r²SCAN+rVV10 gives α-zirconium sulfate an atomic volume of 11.6 Å3/atom. Experimentally, it has a volume of 11.60 Å³/atom (diffraction).

r²SCAN+U gives Ca2CrO4 (Pna2_1) an atomic volume of 12.8 Å3/atom.